(010) monoclinic Na2Er2B2TeO10 surface in P2_1/c
functional: r²SCAN
surface energy per unit area: 0.77 J/m^2

Sc3HfO in P4/mmm, (100) surface
functional: r²SCAN+rVV10
surface energy per unit area: 1.44 J/m^2

orthorhombic germanium(II) telluride in Pnma
functional: r²SCAN+rVV10
compression modulus: 25 GPa
experiment: GeTe (R3m): bulk modulus 49.9 GPa

orthorhombic Mg2CdZn2Se5 in Imm2
functional: HSE
calculated smallest direct band-gap energy Eg,dir: 2.46 eV

Ca3Ga4O9 in Cmm2
functional: r²SCAN+rVV10
mean atomic volume: 13.2 Å3/atom
experiment: volume 13.39 Å³/atom (diffraction)

monoclinic Zr2Ta2C3 in C2/m
functional: r²SCAN
ρph(300 K) along the most conductive axis: 13.35 micro-ohm cm

CaBiTaO5 in Pbca
functional: HSE
ΔEf: -2.50 eV atom⁻¹

zinc telluride, gap: G0W0, wavelength: 589, thickness: 100
functional: r²SCAN with independent particles and G0W0's gap
variation of the optical absorption onset with polarisation: 0.00 eV
α(589 nm): 0.00 per μm
theoretical maximum solar cell efficiency for a film 100 nm thick: 5.3 %
IPA optical dielectric constant: 7.03
experiment: electronic permittivity 7.28 (300 K)